According to HSE06@PBE, a 2D sheet of LiSbO2 (space group P4mm, tetragonal) (1 layer) (remark: doubtful) has an electron affinity (EA) of 2.54 eV.

At the PBE level, a W_Mo center in cubic Mo4GaS8 (1 in 8) shows an a of 9.813 angstrom, an average distance from the dopant site to its 9 nearest neighbors of 2.595 angstrom and a relative variation of the volume per atom of -0.029 %.

According to rSCAN, the (110) surface of zinc-blende MgSe (space group F-43m) (6.3 Å film) has a specific surface energy of 0.56 J/m².

According to MACE-MPA-0 (machine-learned potential), ferroelectric NaNO2 has a mean atomic volume of 14.0 Å³ per atom. Experiment gives it a volume of 13.83 Å³/atom (diffraction).

According to PBE, GaAlPSb (space group R3m) has a DOS near E_F (about ±0.4 eV) of 0.048 states/eV per atom.

At the GFN1-xTB (tight binding) level, a neutral v_Se center (next to 3 Nb) in NbMoS2Se2 (space group P3m1, trigonal) (24-atom cell) (remark: doubtful: it relaxed to a cell whose proportions differ from the given one's by over 8%) shows a DOS near E_F (about ±0.4 eV) of 0.502 states/eV per atom.

According to PBE, Ge2Sc3SbSe4Te4 (space group C222, orthorhombic) (remark: doubtful: the gap is so narrow that the bands may be inverted) has a m_h* (harmonic average over directions) of 0.424 mₑ.

According to GLLB-SC, TlAlPAs (space group P3m1, trigonal) has a computed direct band gap of 0.643 eV.

According to PBE, MgCdZn2S4 (11-20) (space group P3m1, trigonal) (9.9 Å film) has an average nearest-neighbor distance of 2.359 angstrom, a slab thickness between the outermost nuclei of 8.570 angstrom and a shortest interatomic distance of 2.264 angstrom.

At the PBEsol level, NbSiC2 (space group P63mc, hexagonal) shows an a of 3.184 angstrom, a unit-cell edge length c of 11.06 angstrom, a D_calc of 4.958 g/cm3, an average nearest-neighbor distance of 1.954 angstrom and a shortest interatomic distance of 1.918 angstrom.

At the HSEsol level, the (001) surface of rock-salt SrS (space group Fm-3m) (17.7 Å film) shows an IP of 5.23 eV.

According to MACE-MPA-0 (machine-learned potential), RhTaO4 (space group I41md) has a mean atomic volume of 11.6 Å³ per atom.

According to WC, a 2D sheet of GeSe has an electron affinity (EA) of 3.53 eV.

According to MACE-MPA-0 (machine-learned potential), PbCdTe2 (space group R-3m, rhombohedral) has a formation energy from the elements of -0.37 eV per atom.

At the PW91 level, the (001) facet of stishovite (SiO2) (space group P42/mnm, tetragonal) (4.0 Å film) shows an electron affinity (EA) of 5.11 eV. In the lab, SiO2 (phase not stated) shows an electron affinity of 0.9 eV.

At the PBE level, MgS (space group P63mc, hexagonal) shows a computed direct band gap of 3.378 eV.

At the LDA level, a sheet of ZrSnSTeSe2 shows an average nearest-neighbor distance of 2.630 angstrom, a thickness t measured between outermost atomic centres of 3.393 angstrom, an a of 3.669 angstrom, a b-axis lattice constant of 6.798 angstrom, an average distance from Se to its 3 nearest neighbors of 2.689 angstrom and an average distance from Te to its 3 nearest neighbors of 2.944 angstrom.

At the LDA level, an O_N center (site 1 of 2) in Ta3CN2 (space group Cm, monoclinic) (1 in 12) (remark: doubtful: it includes the strain energy of another functional's geometry) shows a substitutional energy of -1.26 eV.

According to PBEsol, In2GaSb3 (11-20) (space group P3m1, trigonal) (9.0 Å film) has a specific surface energy of 0.45 J/m².

According to optB88-vdW, GeSiO4 (001) (space group P-421m, tetragonal) (11.1 Å film) has an IP of 6.42 eV.

At the revPBE level, MgCd4ZnO6 (space group Cm, monoclinic) shows a mean atomic volume of 12.7 Å³ per atom.

At the PET-OMAD-S (machine-learned potential) level, TaMo2SbN2 (space group P4mm, tetragonal) shows a mean atomic volume of 13.1 Å³ per atom.

At the PBEsol level, Ru3Rh (001) (space group Cmcm, orthorhombic) (4.3 Å film) shows a work function Φ of 5.25 eV.

According to AM05, a neutral v_Si center in zircon-type HfSiO4 (36-atom cell, from the pure elements) (remark: doubtful: it includes the strain energy of another functional's geometry) has a formation enthalpy of 15.21 eV.

According to LDA, a 2D sheet of NbWSe4 (space group Cm, monoclinic) (3 layers) has a work function Φ of 5.72 eV.

At the PET-OMAD-S (machine-learned potential) level, BaSi2 (space group P6/mmm) shows a formation energy from the elements of -0.39 eV per atom. In experiments on BaSi2 (Pnma), the formation enthalpy is -36.6 kcal/mol (298 K).

At the PBEsol level, a N_Ge center in SiGe (space group Imm2, orthorhombic) (under -1% of biaxial strain in the (001) plane ({100} on the underlying tetragonal axes), 1 in 16) shows a computed energy of the lowest unoccupied state relative to the highest occupied state of 0.000 eV.

At the PBEsol level, KNaNiF6 (space group F-43m, cubic) (remark: doubtful: it includes the strain energy of another functional's geometry) shows an energy of mixing ΔE_mix (reference states: K2NiF6 and Na2NiF6, both in space group Fm-3m) of 9.908 meV per atom.

According to PBE, M'-type LuTaO4 (010) (16.2 Å film) (remark: doubtful: it includes the strain energy of another functional's geometry) has a specific surface energy of 0.55 J/m².

At the PBEsol level, Si substituting for Sb (site 3 of 4) in a sheet of Sb6SSe4Te4 (5.56% Si) shows a thickness t measured between outermost atomic centres of 7.096 angstrom, an average distance from the dopant site to its 6 nearest neighbors of 2.679 angstrom and a relative change in area per atom of -0.946 %.

According to PET-OMAD-S (machine-learned potential), zinc-blende ZnS (110) (space group F-43m, cubic) (17.0 Å film) has a specific surface energy of 0.51 J/m².

According to PBEsol, NaLiV2O6 (space group C2/c, monoclinic) has a mean atomic volume of 13.5 Å³ per atom. Measurements on it find a volume of 13.27 Å³/atom (diffraction).